Calculated properties

Compound  Space group  Case  Theory  Remark  Result  experiment
Rb2Ag2ThO4  C2/m  -  r2SCAN meta-GGA  -  cell volume per atom 20 Å³/atom  -
hexagonal SrPtZn  P6<sub>3</sub>/mmc  -  DFT (PBEsol)  -  c-axis resistivity–mean free path product 23.27 10⁻¹⁶ Ω m²; Poisson's ratio from the Hill-averaged bulk and shear moduli 0.320; isotropic aggregate V<sub>P</sub> 3.479 km/s; transverse acoustic velocity v<sub>T</sub> in polycrystalline form 1.792 km/s; Debye temperature derived from elastic moduli 210.7 K  -
Mn2CoSn  F-43m  -  HSE06 hybrid DFT  -  DOS within ~0.2 eV of E<sub>F</sub> 0.340 states/eV per atom; degree of spin polarisation around E<sub>F</sub> -24.71 %; highest spin magnetic moment among all atomic sites 4.040 Bohr magnetons  -
rhombohedral BTO  R3m  (11-20)-plane biaxial strain: -1.6%  BEEF-vdW  -  cell volume per atom 13 Å³/atom  unstrained BaTiO3 (R3m): volume 12.84 Å³/atom (diffraction)
orthorhombic Zn<sub>3</sub>TeS<sub>2</sub>  I2<sub>1</sub>2<sub>1</sub>2<sub>1</sub>  (001)-plane biaxial strain: +2%  Stillinger-Weber (force field)  -  strain energy E<sub>s</sub> 5.186 meV atom⁻¹; half-trace of the in-plane stress tensor (compression negative) 1.688 GPa  -
trigonal Zr<sub>2</sub>SnPtS<sub>8</sub>  P3m1  -  rVV10  -  compression modulus 42 GPa  -
rhombohedral tricalcium silicate  R3m  ε_[0001] = +1%, uniaxial  rigid-ion Morse (force field)  -  strain energy E<sub>s</sub> 0.543 meV atom⁻¹; uniaxial stress (+ tensile, − compressive) 1.241 GPa  -
L21 YAg<sub>2</sub>In  -  -  LDA+U  -  cell volume per atom 20 Å³/atom  volume 20.66 Å³/atom (diffraction)
Na2ZnSiSe4  I-4  -  DSH  -  computed band gap 4.0 eV  -
rhombohedral V<sub>2</sub>IrC  R3m  ε_[11-20] = +1%, uniaxial  r2SCAN meta-GGA  -  cell volume per atom 11 Å³/atom  -
monoclinic Mg<sub>2</sub>Ge<sub>2</sub>P<sub>3</sub>Bi  C2  -  DFT (PBEsol)  doubtful  static dielectric constant 17  -
tetragonal CdZnPb<sub>2</sub>Sb<sub>4</sub>  I-4  -  r2SCAN meta-GGA  -  ρ<sub>calc</sub> 6.441 g/cc; average nearest-neighbor distance 2.743 Å; unit-cell parameter a 6.507 Å; lattice parameter c 13.14 Å; mean distance between the lead site and the 4 closest atoms 2.927 Å  -
Hf2Zr3In  P4/mmm  -  HSE12s+SOC  -  DOS within ~0.2 eV of E<sub>F</sub> 0.949 states/eV per atom  -
cubic Fr<sub>2</sub>MoAgI<sub>6</sub>  Fm-3m  -  DFT (PBEsol)  -  enthalpy of formation -0.9 eV atom⁻¹  -
hexagonal NaAlSi  P6<sub>3</sub>/mmc  -  PET-OMat-S+D3(BJ) (machine-learned potential)  -  cell volume per atom 22 Å³/atom  NaAlSi (P4/nmm): volume 21.03 Å³/atom (diffraction)
rhombohedral CaB<sub>2</sub>SiO<sub>6</sub>  R-3  -  DFT (PBEsol)  -  cell volume per atom 9 Å³/atom  -
tetragonal Pb<sub>4</sub>HgTeSe<sub>4</sub>  I4/m  -  DFT (PBEsol)  -  single-crystal elastic constant C33 121.3 GPa; single-crystal elastic constant C44 14.06 GPa; Poisson's ratio from the Hill-averaged bulk and shear moduli 0.357; isotropic aggregate V<sub>P</sub> 2.931 km/s; transverse acoustic velocity v<sub>T</sub> in polycrystalline form 1.381 km/s; Debye temperature derived from elastic moduli 151.9 K  -
trigonal ScInAlN<sub>3</sub>  P3m1  (0001) in-plane biaxial strain of +2%, no out-of-plane cell relaxation  WC  -  computed minimum vertical band gap 2.143 eV  -
monoclinic barium metaniobate  C2/m  -  HSE06 hybrid DFT  -  enthalpy of formation -2.9 eV atom⁻¹  -
monoclinic HfTiSe<sub>2</sub>Te<sub>2</sub>  P2/m  -  HSE06+D3(BJ)  -  computed band gap 0.0 eV  -
CsK3H4  I4/mmm  +2.4% biaxial strain in the (001) plane  PET-OMat-S+D3(BJ) (machine-learned potential)  -  strain energy E<sub>s</sub> 2.779 meV atom⁻¹; half-trace of the in-plane stress tensor (compression negative) 0.712 GPa  -
cubic TeN<sub>2</sub>  Fd-3m  -  DFT-LDA  -  cell volume per atom 26 Å³/atom  -
AuAg2Sn  P3m1  -  HSEsol+SOC  -  computed band gap 0.0 eV  -
titanium mononitride  -  (111)-plane biaxial strain: +2%  r2SCAN meta-GGA  -  cell volume per atom 10 Å³/atom  unstrained TiN (Fm-3m): volume 9.49 Å³/atom (diffraction)
rhombohedral Pd<sub>5</sub>Pb  R32  -  PBEsol+DMFT  -  largest long-lived d-shell local moment in the paramagnetic state 0.029 Bohr magnetons; largest equal-time local magnetic moment of any d shell 0.664 Bohr magnetons; quasiparticle mass enhancement factor m*/m<sub>b</sub> 1.068  -
trigonal KLiCdTe<sub>2</sub>  P3m1  -  PET-MAD-S 1.6 (machine-learned potential)  without LO-TO splitting  top zone-centre optical mode 280 1/cm  -
rhombohedral Pb<sub>3</sub>ZnSe<sub>2</sub>Te<sub>2</sub>  R3m  -  DFT (PBEsol)  -  enthalpy of formation -0.4 eV atom⁻¹  -
tetragonal In<sub>2</sub>TeS<sub>4</sub>  I4/m  -  PET-OMAD-S (machine-learned potential)  -  cell volume per atom 25 Å³/atom  -
wurtzite gallium(III) arsenide  P6<sub>3</sub>mc  (11-20)-plane biaxial strain: -1.5%  GFN1-xTB (tight binding)  without LO-TO splitting  top zone-centre optical mode 225 1/cm  GaAs (P63mc): highest zone-centre phonon 267 cm⁻¹ (nanostructure, Raman scattering at room temperature)
orthorhombic AgTlS  Pnma  -  r2SCAN meta-GGA  -  compression modulus 34 GPa  -
trigonal MoTa<sub>2</sub>V<sub>3</sub>C<sub>3</sub>  P3m1  -  r2SCAN meta-GGA  -  resistivity ρ at 300 K 27 μΩ·cm  -
NaLiGeF6  P312  -  r2SCAN meta-GGA  -  computed band gap 7.4 eV  -